First-principles data

| Crystal | Symmetry | System | Method | Remark | Result | experiment |
|---|---|---|---|---|---|---|
| La2PdAl | P4/mmm | - | GGA-PBEsol | - | volumetric mass density 6.955 g cm⁻³; mean nearest-neighbor separation 3.195 Å; unit-cell parameter a 4.878 Å; unit cell dimension c 4.126 Å; average of the 12 shortest interatomic distances from the La site 3.279 Å | - |
| CaMgCo4 | F-43m | -0.75% uniaxial strain along [001] | GGA-PBEsol | - | volumetric mass density 6.003 g cm⁻³; mean nearest-neighbor separation 2.572 Å; minimum distance from Mg to its nearest neighbors 2.852 Å; longest Mg–neighbour distance in the first coordination sphere 2.999 Å; mean transverse normal strain 0.276 % | - |
| MgMn4S4Te | I-4m2 | - | r2SCAN meta-GGA | - | volumetric mass density 3.434 g cm⁻³; mean nearest-neighbor separation 2.479 Å; unit-cell parameter a 4.110 Å; unit cell dimension c 28.62 Å; average of the 4 shortest interatomic distances from the Mn site 2.520 Å | - |
| Hf2TiTaO8 | C2/m | - | r2SCAN meta-GGA | - | volumetric mass density 8.277 g cm⁻³; mean nearest-neighbor separation 2.007 Å; unit-cell parameter a 9.512 Å; lattice parameter b 6.327 Å; unit cell dimension c 4.759 Å; β (conventional cell) 90.77 ° | - |
| full-Heusler MnCo2Al | - | -1.5% (001) biaxial strain | GGA-PBEsol | - | volumetric mass density 7.549 g cm⁻³; mean nearest-neighbor separation 2.426 Å; minimum distance from Al to its nearest neighbors 2.426 Å; longest Al–neighbour distance in the first coordination sphere 2.426 Å; strain perpendicular to the (001) plane 1.866 % | - |
| RuCo3Ni2 | Amm2 | - | GGA-PBEsol | - | volumetric mass density 10.03 g cm⁻³; mean nearest-neighbor separation 2.460 Å; unit-cell parameter a 4.011 Å; lattice parameter b 2.512 Å; unit cell dimension c 12.99 Å; average of the 12 shortest interatomic distances from the Ru site 2.505 Å | - |
| Ba4Fe | Pm-3m | - | r2SCAN meta-GGA | - | volumetric mass density 3.606 g cm⁻³; mean nearest-neighbor separation 3.536 Å; unit-cell parameter a 6.532 Å; average of the 6 shortest interatomic distances from the Fe site 3.266 Å | - |
| BeMg6Te7 | R3 | - | GGA-PBEsol | - | volumetric mass density 3.954 g cm⁻³; mean nearest-neighbor separation 2.660 Å; unit-cell parameter a 11.80 Å; unit cell dimension c 10.95 Å; average of the 4 shortest interatomic distances from the Mg site 2.785 Å | - |
| GdScCu4 | Pnnm | - | GGA-PBEsol | - | volumetric mass density 7.795 g cm⁻³; mean nearest-neighbor separation 2.562 Å; unit-cell parameter a 7.112 Å; lattice parameter b 8.395 Å; unit cell dimension c 6.514 Å | - |
| B20 PtAl | - | under uniaxial strain of +1.5% in the [110] direction | r2SCAN meta-GGA | - | volumetric mass density 12.64 g cm⁻³; mean nearest-neighbor separation 2.596 Å; minimum distance from Pt to its nearest neighbors 2.591 Å; longest Pt–neighbour distance in the first coordination sphere 2.646 Å; mean transverse normal strain -0.470 % | unstrained PtAl (P213): density 12.8 g/cm³ (X-ray) |
| LaMn2Sn2 | I4/mmm | - | GGA-PBEsol | not the ground state | volumetric mass density 7.216 g cm⁻³; mean nearest-neighbor separation 2.800 Å; unit-cell parameter a 4.389 Å; unit cell dimension c 11.62 Å; average of the 8 shortest interatomic distances from the La site 3.416 Å | - |
| VNb2Mn3 | I4/mmm | - | r2SCAN meta-GGA | - | volumetric mass density 8.311 g cm⁻³; mean nearest-neighbor separation 2.575 Å; unit-cell parameter a 4.227 Å; unit cell dimension c 17.96 Å; average of the 8 shortest interatomic distances from the V site 2.575 Å | - |
| Zn2EuSb2 | P-3m1 | - | GGA-PBEsol | - | volumetric mass density 6.937 g cm⁻³; mean nearest-neighbor separation 2.784 Å; unit-cell parameter a 4.486 Å; unit cell dimension c 7.228 Å; average of the 11 shortest interatomic distances from the Zn site 3.289 Å | a = 4.489 Å (powder, Guinier X-ray diffraction) |
| inverse perovskite Sc3InN | - | under uniaxial strain of +1% in the [001] direction | r2SCAN meta-GGA | - | volumetric mass density 4.895 g cm⁻³; mean nearest-neighbor separation 2.417 Å; minimum distance from Sc to its nearest neighbors 2.227 Å; longest Sc–neighbour distance in the first coordination sphere 2.254 Å; mean transverse normal strain -0.195 % | - |
| ordered Ba0.25Ca0.75GeO3 | Pm | - | GGA-PBEsol | - | volumetric mass density 5.662 g cm⁻³; mean nearest-neighbor separation 2.008 Å; unit-cell parameter a 5.361 Å; lattice parameter b 7.549 Å; unit cell dimension c 5.362 Å; β (conventional cell) 90.32 ° | - |
| Cd4Pd6SnPb | C2/m | - | r2SCAN meta-GGA | - | volumetric mass density 11.12 g cm⁻³; mean nearest-neighbor separation 2.767 Å; unit-cell parameter a 13.89 Å; lattice parameter b 4.618 Å; unit cell dimension c 8.042 Å; β (conventional cell) 125.1 ° | - |
| InGaAl2BAs5 | Cm | - | HSE06 hybrid DFT | - | volumetric mass density 4.766 g cm⁻³; mean nearest-neighbor separation 2.327 Å; unit-cell parameter a 20.62 Å; lattice parameter b 3.917 Å; unit cell dimension c 5.586 Å; β (conventional cell) 105.5 ° | - |
| CaFeSn | P4/nmm | - | GGA-PBEsol | - | volumetric mass density 5.360 g cm⁻³; mean nearest-neighbor separation 2.796 Å; unit-cell parameter a 4.225 Å; unit cell dimension c 7.451 Å; average of the 4 shortest interatomic distances from the Fe site 2.640 Å | - |
| CrCd3Te4 | P-43m | - | GGA-PBEsol | - | volumetric mass density 5.711 g cm⁻³; mean nearest-neighbor separation 2.805 Å; unit-cell parameter a 6.395 Å; average of the 4 shortest interatomic distances from the Cd site 2.798 Å | - |
| Ta5Re3 | P4/mmm | - | r2SCAN meta-GGA | - | volumetric mass density 18.28 g cm⁻³; mean nearest-neighbor separation 2.754 Å; unit-cell parameter a 3.198 Å; unit cell dimension c 13.00 Å; average of the 8 shortest interatomic distances from the Re site 2.757 Å | - |
| vacancy-ordered double perovskite Cs2TeBr6 | Fm-3m | -0.75% uniaxial strain along [001] | HSE06 hybrid DFT | - | volumetric mass density 4.119 g cm⁻³; mean nearest-neighbor separation 2.982 Å; minimum distance from Br to its nearest neighbors 2.702 Å; longest Br–neighbour distance in the first coordination sphere 2.704 Å | - |
| silicon ditelluride | P21/c | - | r2SCAN meta-GGA | - | volumetric mass density 4.591 g cm⁻³; mean nearest-neighbor separation 2.531 Å; unit-cell parameter a 8.660 Å; lattice parameter b 8.953 Å; unit cell dimension c 16.32 Å; β (conventional cell) 103.7 ° | SiTe2 (phase not stated): density 4.39 g/cm³ |
| HfTa3Zn8 | P3m1 | - | GGA-PBEsol | - | volumetric mass density 11.69 g cm⁻³; mean nearest-neighbor separation 2.594 Å; unit-cell parameter a 5.027 Å; unit cell dimension c 8.075 Å; average of the 16 shortest interatomic distances from the Ta site 2.956 Å | - |
| NiMoCl6 | R-3 | - | r2SCAN meta-GGA | - | volumetric mass density 3.581 g cm⁻³; mean nearest-neighbor separation 2.386 Å; unit-cell parameter a 6.012 Å; unit cell dimension c 16.33 Å; average of the 2 shortest interatomic distances from the Cl site 2.394 Å | - |
| Zn2CrSe4 | P-42m | - | rev-vdW-DF2 | - | volumetric mass density 4.612 g cm⁻³; mean nearest-neighbor separation 2.381 Å; unit-cell parameter a 5.733 Å; unit cell dimension c 5.463 Å; average of the 4 shortest interatomic distances from the Zn site 2.479 Å | - |
| Zn3Sn3Se4Te2 | C2/m | - | r2SCAN meta-GGA | - | volumetric mass density 6.163 g cm⁻³; mean nearest-neighbor separation 2.717 Å; unit-cell parameter a 12.80 Å; lattice parameter b 5.921 Å; unit cell dimension c 8.299 Å; β (conventional cell) 105.7 ° | - |
| ordered Ga0.5In0.5P0.5As0.5 | Ima2 | - | HSE06 hybrid DFT | - | volumetric mass density 4.960 g cm⁻³; mean nearest-neighbor separation 2.456 Å; unit-cell parameter a 8.194 Å; lattice parameter b 8.202 Å; unit cell dimension c 11.57 Å | - |
| PtNi3Si2 | P-6m2 | - | r2SCAN meta-GGA | - | volumetric mass density 9.947 g cm⁻³; mean nearest-neighbor separation 2.352 Å; unit-cell parameter a 3.999 Å; unit cell dimension c 5.152 Å; average of the 11 shortest interatomic distances from the Pt site 2.559 Å | - |
| NbCr3C2N2 | C2/m | - | r2SCAN meta-GGA | - | volumetric mass density 6.980 g cm⁻³; mean nearest-neighbor separation 2.040 Å; unit-cell parameter a 11.62 Å; lattice parameter b 2.796 Å; unit cell dimension c 4.829 Å; β (conventional cell) 114.1 ° | - |
| AuSn | R-3m | - | GGA-PBEsol | - | volumetric mass density 11.73 g cm⁻³; mean nearest-neighbor separation 2.830 Å; unit-cell parameter a 3.791 Å; unit cell dimension c 10.77 Å; smallest separation between any gold atom and another atom 2.830 Å | AuSn (δ, NiAs type, P63/mmc): density 11.74 g/cm³ |
| MgFe2Pd9 | I4/mmm | I4/mmm order with 67% unlike pairs | r2SCAN meta-GGA | - | volumetric mass density 10.35 g cm⁻³; mean nearest-neighbor separation 2.724 Å; unit-cell parameter a 5.494 Å; unit cell dimension c 23.26 Å | - |
| BaTiSb2 | Cmcm | - | r2SCAN meta-GGA | - | volumetric mass density 5.575 g cm⁻³; mean nearest-neighbor separation 2.904 Å; unit-cell parameter a 4.856 Å; lattice parameter b 19.12 Å; unit cell dimension c 5.501 Å; mean radius of the first coordination shell around the antimony site 2.736 Å | - |